| Compound | Symmetry | System | expt. | Method | Remark | Volume [Å³ per atom] |
|---|---|---|---|---|---|---|
| BaSrTi2O6 | Fm-3m | +1.5% uniaxial strain along [111] | - | PBEsol | - | 12 |
| Sr4NiV2O10 | I4/mmm | - | - | PBE+U | - | 13 |
| intermetallic FeCo4Ni | P3m1 | -0.5% biaxial strain parallel to (0001) | - | optB88-vdW | - | 11 |
| iridium diselenide | P-3m1 | - | IrSe2 (Pnma): volume 19.35 Å³/atom (diffraction) | PBE+D3(BJ) | - | 19 |
| intermetallic LaBi2 | Cmce | +2% biaxial strain parallel to (010) | - | PBEsol | - | 33 |
| strontium cerate | P3m1 | - | - | PBE+D3 | - | 15 |
| intermetallic CuSn | P6/mmm | +2.4% biaxial strain parallel to (0001) | unstrained CuSn (P63/mmc): volume 19.33 Å³/atom (diffraction) | LDA | - | 18 |
| CsCu3S2 (cesium copper sulfide) | P-3m1 | ε_[1-100] = -1.5%, uniaxial | - | PET-MAD-S 1.6 (machine-learned potential) | - | 27 |
| ordered Si0.5Sn0.25Ge0.25 | P-4m2 | - | - | LDA | - | 24 |
| Ba2TiVS6 | P-3m1 | +1.5% biaxial strain in the (0001) plane | - | PBEsol | - | 22 |
| ordered PbSe0.6Te0.4 | C2/m | - | - | PBEsol | doubtful: it relaxed to a cell whose proportions differ from the given one's by over 8% | 30 |
| CdHg5Te6 (cadmium mercury telluride) | C2 | - | - | LDA | - | 29 |
| Gd3Ni7B2 (gadolinium nickel boride) | P63/mmc | - | - | PBE+U | - | 14 |
| intermetallic Ga4Sn3Pb | I-42m | - | - | r²SCAN | - | 24 |
| CdMn4S5 (cadmium manganese sulfide) | R-3m | +1.5% biaxial strain parallel to (0001) | - | MACE-MPA-0 (machine-learned potential) | - | 18 |
| intermetallic FePt2Ni | P2/m | - | - | PET-OMat-S (machine-learned potential) | - | 14 |